First-principles data

2H delafossite CuInO₂, at 4 GPa
functional: DFT (PBEsol)
relative volume change: -2.949 %

YGaN₂ in P3m1, trigonal
functional: SevenNet-l3i5 (machine-learned potential)
single-crystal elastic constant C44: 22.50 GPa
isotropic Poisson ratio (VRH): 0.384
polycrystalline longitudinal sound velocity: 5.703 km/s
transverse wave speed cT in a polycrystalline solid: 2.479 km/s
elastic-constant Debye temperature TD: 336.9 K

Ga₃NP₂ in I4̄m2, tetragonal, +0.75% biaxial strain parallel to (001)
functional: DFT (PBEsol)
lattice parameter along the a axis: 3.668 Å
lattice parameter c: 15.10 Å
crystallographic density Dx: 4.661 g cm⁻³
average nearest-neighbour interatomic distance: 2.191 Å
shortest N nearest-neighbour distance: 2.074 Å
longest N–X distance (X = first-shell neighbor): 2.074 Å

D022 TiAl3 in I4/mmm, +1.5% biaxial strain in the (001) plane
functional: DFT (PBE)
min. optical phonon freq. at Γ (imag. as negative): 193.9 1/cm

Hf2TaC3 in P-3m1
functional: DFT (PBEsol)
remark: without LO-TO splitting
highest optical phonon frequency at Γ: 662 1/cm

NbC2 in P6/mmm, on the lattice of NbB2
functional: DFT (r2SCAN)
basal-plane resistivity scaling figure of merit (ρ0λ): 4.285 10⁻¹⁶ Ω m²
ρλ product along [001]: 4.513 10⁻¹⁶ Ω m²

BaO in P6₃/mmc, hexagonal
functional: DFT (PBEsol)
remark: doubtful
heat of formation: -2.61 eV atom⁻¹
experimental value: BaO (rock-salt, Fm-3m): formation enthalpy -133.4 kcal/mol, or -2.892 eV/atom (298 K)

AgNi₂Sn in Fm3̄m, cubic
functional: DFT (PBEsol)
heat of formation: -0.08 eV atom⁻¹

GaBAs₂ in P4̄m2, tetragonal, +2% biaxial strain parallel to (001)
functional: GW (G0W0@PBE)
calculated smallest valence-to-conduction band gap at the same k-point: 1.171 eV

3R-CuRhO₂, -0.8% biaxial strain parallel to (0001)
functional: DFT (r2SCAN)
out-of-plane strain normal to (0001): 0.606 %

hcp Ag in P6₃/mmc, hexagonal
functional: DFT (PBEsol)
remark: without LO-TO splitting
highest optical phonon frequency at Γ: 174 1/cm

CaSn₂Ge₂ in P3̄m1, trigonal
functional: PBE+D3(BJ)
heat of formation: -0.26 eV atom⁻¹

CoAgAl₃ in P3m1, trigonal, in the unit cell of CoCuAl₃
functional: DFT (PBEsol)
ρab (phonon-limited, 300 K): 5.288 μΩ·cm
phonon resistivity ρph parallel to c at room temperature: 8.369 μΩ·cm
e-ph coupling constant: 0.129
electronic mean free path ℓ at room temperature: 27.95 nm

ordered In₀.₇₅Ga₀.₂₅Sb in P4̄3m, cubic
functional: DFT (PBEsol)
crystallographic density Dx: 5.652 g cm⁻³
average nearest-neighbour interatomic distance: 2.732 Å
lattice parameter along the a axis: 6.421 Å
mean bond length at the Ga site for 4-fold coordination: 2.682 Å
mean bond length at the In site for 4-fold coordination: 2.815 Å

RhPtAl₂ in P4/mmm, tetragonal
functional: DFT (PBEsol)
crystallographic density Dx: 10.63 g cm⁻³
average nearest-neighbour interatomic distance: 2.606 Å
lattice parameter along the a axis: 3.091 Å
lattice parameter c: 5.751 Å
Pt-site bond length averaged over the 8 nearest neighbours: 2.637 Å

RbBi₂ in Fd3̄m, cubic
functional: PET-OMAD-S (machine-learned potential)
Hill-averaged shear modulus GH: 12.35 GPa
VRH Young's modulus: 32.63 GPa
single-crystal elastic constant C11: 45.85 GPa
single-crystal elastic constant C12: 22.59 GPa
single-crystal elastic constant C44: 12.86 GPa
isotropic Poisson ratio (VRH): 0.321

HfIr3 in Pm-3m
functional: DFT (PBE)
density of electronic states g(E) within roughly 0.2 eV on either side of the Fermi level: 0.721 states/eV per atom
Fermi velocity averaged over the Fermi surface: 4.802 10⁵ m/s

YLi₂B₂C in I4/mmm, tetragonal
functional: DFT (PBEsol)
heat of formation: -0.18 eV atom⁻¹

KCdAs in P4/nmm, tetragonal
functional: hybrid DFT (HSE06)
calculated electronic band gap: 0.87 eV

ScGa₂YN₄ in Cmmm, orthorhombic
functional: DFT (r2SCAN)
atomic volume: 11.5 A^3/atom

TiVB₂ in P4/mmm, tetragonal
functional: DFT (PBEsol)
elastic-constant Debye temperature TD: 763.5 K

α-quartz SiO₂, uniaxial ε_[0001] = +3.6%, ε⊥ = 0
functional: mBJ
calculated smallest valence-to-conduction band gap at the same k-point: 8.543 eV
experimental value: unstrained SiO2 (P42/mnm): optical gap 8.75 eV (single crystal, 290 K, optical absorption threshold)

InAl2AsSb2 in I-4m2
functional: DFT (PBEsol)
crystallographic density Dx: 4.708 g cm⁻³
average nearest-neighbour interatomic distance: 2.614 Å
lattice parameter along the a axis: 4.334 Å
lattice parameter c: 18.30 Å
In-site bond length averaged over the 4 nearest neighbours: 2.774 Å

ordered Ta₀.₅Nb₀.₅Ru in P4/mmm, tetragonal
functional: PET-OMAD-S (machine-learned potential)
Hill-averaged shear modulus GH: 75.86 GPa
VRH Young's modulus: 205.6 GPa
single-crystal elastic constant C11: 376.5 GPa
single-crystal elastic constant C12: 146.9 GPa
single-crystal elastic constant C13: 189.0 GPa
single-crystal elastic constant C33: 325.2 GPa

RhS₂ in Pa3̄, cubic
functional: SCAN
density of electronic states g(E) within roughly 0.4 eV on either side of the Fermi level: 0.703 states/eV per atom

SiC in P3m1, trigonal, -2% uniaxial deformation along [11̄00]
functional: DFT (PBEsol)
remark: without LO-TO splitting
highest optical phonon frequency at Γ: 927 1/cm
experimental value: unstrained SiC (3-layer polytype, F-43m): highest zone-centre phonon 795 cm⁻¹ (Raman)

Zr₂CB in P3̄m1, trigonal
functional: PET-OMat-S (machine-learned potential)
remark: without LO-TO splitting
highest optical phonon frequency at Γ: 525 1/cm

HfNb₂C in P6₃/mmc, hexagonal
functional: MS2
density of electronic states g(E) within roughly 0.2 eV on either side of the Fermi level: 0.964 states/eV per atom

YGa₂ in P6/mmm, hexagonal, -1.5% biaxial strain parallel to (112̄0)
functional: DFT (LDA)
Fermi velocity averaged over the Fermi surface: 6.332 10⁵ m/s

TiWCN in P4/mmm, tetragonal
functional: MACE-MPA-0 (machine-learned potential)
atomic volume: 9.9 A^3/atom

Pt, +2.4% [110]/[001] shear strain
functional: GFN1-xTB (tight binding)
strain-induced change in total energy: -1.053 meV/atom
σ_shear: -0.571 GPa

rock-salt SrS, at 4 GPa
functional: PET-OMat-S (machine-learned potential)
atomic volume: 25.9 A^3/atom
experimental value: SrS (Fm-3m) at ambient pressure: volume 27.26 Å³/atom (diffraction)